Simulation summary

* tin(II) bromide (10-10) [P63/m], 14.3 Å slab: HSE06 hybrid DFT calculated E_gap 3.34 eV; vs observed: bulk SnBr2 (Pnma): band gap = 3.4 eV (powder, 300 K, diffuse reflectance)